According to DFT-LDA, rhombohedral lead hafnium oxide (PbHfO3) (R3m, rhombohedral) (+1% biaxial strain in the (0001) plane) has a theoretical direct gap Eg,dir of 2.951 eV. Measurements on unstrained PbHfO3 (perovskite, Pbam) find a band gap of 3.4 eV (optical measurement).